First-principles data

SrGa<sub>2</sub>As<sub>2</sub> (P2<sub>1</sub>/c), biaxially strained by -2% in the (001) plane; HSE06@PBE (remark: doubtful: the k-points may have missed a band edge, or a crossing of bands); calculated minimum direct band gap: 1.879 eV
ordered Ba<sub>0.5</sub>Sr<sub>0.5</sub>ZrO<sub>3</sub> (Pmm2); LAK (remark: doubtful: it includes the strain energy of another functional's geometry); heat of formation: -3.64 eV atom⁻¹
Y<sub>3</sub>Sc<sub>2</sub>AlN<sub>6</sub> (Cm); AM05; calculated minimum direct band gap: 0.473 eV
niobium arsenide (I4<sub>1</sub>md); GGA-PBE; atomic volume: 17.9 Å³/atom; vs experimental value: volume = 17.39 Å³/atom (diffraction)
ordered W<sub>0.75</sub>Mo<sub>0.25</sub>S<sub>0.75</sub>Se<sub>1.25</sub> (Cm), (100)-plane biaxial strain: +1.6%, cell clamped out of plane; PBE+D3(BJ); calculated minimum direct band gap: 1.333 eV
TiSiC<sub>2</sub> (P6<sub>3</sub>mc); optB88-vdW; effective mass of electrons: 0.70 m₀
hexagonal CeH₃O₃ (P6₃/m); GGA-PBE; magnetic moment per atom: 0.14 μB/atom
WTaO<sub>4</sub> (Pmn2<sub>1</sub>), at a pressure of 12 GPa; GGA-PBEsol; atomic volume: 10.6 Å³/atom
BaSrRuO4 (I4mm), +2% biaxial strain in the (001) plane; GGA-PBEsol; unit-cell parameter a: 3.969 Å; c: 12.92 Å; theoretical density: 6.364 g/cm3; avg. NN distance r<sub>NN</sub>: 2.161 Å; shortest Ru nearest-neighbour distance: 1.985 Å; distance from ruthenium to the furthest atom in its first coordination sphere: 2.082 Å
ordered Hg<sub>0.25</sub>Cd<sub>0.25</sub>Zn<sub>0.5</sub>O (P3m1); PET-OMat-S (machine-learned potential); Hill shear modulus: 25.13 GPa; Young's modulus (Voigt–Reuss–Hill average): 69.45 GPa; C<sub>11</sub>: 123.1 GPa; C<sub>12</sub>: 74.56 GPa; C<sub>13</sub>: 78.24 GPa; C<sub>33</sub>: 194.8 GPa
rocksalt lanthanum arsenide (Fm-3m), biaxially strained by -1% in the (001) plane; GGA-PBE (remark: doubtful); density of states within about 0.2 eV of the Fermi energy: 0.107 states/eV per atom
ordered Ga<sub>0.625</sub>Al<sub>0.375</sub>Se (P3m1); HSE06@PBE; calculated minimum direct band gap: 1.949 eV
Ba<sub>2</sub>TiSnO<sub>6</sub> (Pmm2), biaxially strained by -1.5% in the (001) plane; MACE-MPA-0 (machine-learned potential); strain energy E<sub>s</sub>: 5.805 meV per atom; average of the two in-plane principal stresses (tension taken as positive): -4.565 GPa
TiWS2Se2, sheet; GGA-PBEsol; density of states within about 0.2 eV of the Fermi energy: 0.552 states/eV per atom
calcium sulfate (F-43m), ε = +2% along [111], all other strain components zero; RPBE; effective mass of electrons: 0.70 m₀
Mo3S4Se2, sheet, -1% biaxial strain in its plane; GGA-PBE (remark: doubtful); E<sub>vac</sub> − E<sub>CBM</sub>: 4.12 eV
tungsten phosphide (P-6m2); MACE-MPA-0 (machine-learned potential) (remark: without LO-TO splitting); maximum zone-center phonon frequency (no LO-TO splitting): 314 cm-1
Na<sub>2</sub>CoGeO<sub>4</sub> (Pmn2<sub>1</sub>), biaxially strained by +1% in the (100) plane; SevenNet-l3i5 (machine-learned potential); atomic volume: 14.0 Å³/atom; vs experimental value: unstrained Na2CoGeO4 (Pc): volume = 13.38 Å³/atom (diffraction)
sodium bifluoride (R-3m); GGA-PBE; static dielectric constant: 5.5
TiCoGe (P-62m), (11-20)-plane biaxial strain: +2.4%, cell clamped out of plane; GGA-PBE (remark: doubtful); strain energy E<sub>s</sub>: 18.46 meV per atom; average of the two in-plane principal stresses (tension taken as positive): 8.413 GPa
TeSe (P4/mmm), ε = -2.25% along [110], all other strain components zero; PET-OMAD-S (machine-learned potential); lowest zone-centre optic mode frequency (negative when imaginary): 93.37 cm-1
Ga<sub>2</sub>ScBN<sub>4</sub> (Cm); LDA; calculated minimum direct band gap: 2.310 eV
chalcopyrite-type LiPN<sub>2</sub>, biaxially strained by -1% in the (001) plane; GGA-PBE; lowest zone-centre optic mode frequency (negative when imaginary): 326.6 cm-1
boron nitride, freestanding sheet, in-plane ε<sub>xx</sub> = ε<sub>yy</sub> = -0.75%; GGA-PBEsol; strain energy E<sub>s</sub>: 3.635 meV per atom; mean in-plane 2D stress (positive = tensile): -2.800 N/m
Ni3Fe (P-6m2); GGA-PBEsol; density of states within about 0.2 eV of the Fermi energy: 1.209 states/eV per atom; average Fermi velocity: 2.484 10⁵ m/s; degree of spin polarisation around E<sub>F</sub>: -70.49 %; highest spin magnetic moment among all atomic sites: 2.507 μ_B; vs experimental value: Ni3Fe (Cu3Au type, Pm-3m): ordered moment = 2.97 μB (for Fe, ordered, neutron diffraction)
cubic perovskite cesium calcium chloride (Pm-3m), biaxially strained by +3% in the (110) plane; GGA-PBE; atomic volume: 33.9 Å³/atom
Sr2ZrTiO6 (P4mm); GGA-PBE (remark: doubtful: it includes the strain energy of another functional's geometry); heat of formation: -3.19 eV atom⁻¹
Hf3TiSi4 (Cmmm); MACE-MPA-0 (machine-learned potential) (remark: without LO-TO splitting); maximum zone-center phonon frequency (no LO-TO splitting): 349 cm-1
L12 LaPd<sub>3</sub> (Pm-3m); r²SCAN; density of states within about 0.2 eV of the Fermi energy: 0.230 states/eV per atom; average Fermi velocity: 7.897 10⁵ m/s; Hill shear modulus: 48.78 GPa; Young's modulus (Voigt–Reuss–Hill average): 128.8 GPa; C<sub>11</sub>: 181.0 GPa; C<sub>12</sub>: 88.90 GPa
NaCu<sub>3</sub>O<sub>2</sub> (R-3m), at a pressure of 5 GPa; WC; calculated minimum direct band gap: 1.381 eV
zinc-blende GaAs (F-43m), -4.5% uniaxial strain along [111]; PET-OMAD-S (machine-learned potential); strain energy E<sub>s</sub>: 17.43 meV per atom; axial stress under uniaxial loading (tensile positive): -5.430 GPa
ordered SnS<sub>0.5</sub>Te<sub>0.25</sub>Se<sub>0.25</sub> (Pm), biaxially strained by -1.2% in the (001) plane; rVV10; distance from sulfur to the furthest atom in its first coordination sphere: 2.721 Å; out-of-plane strain ε<sub>⊥</sub> for the (001) orientation: 0.721 %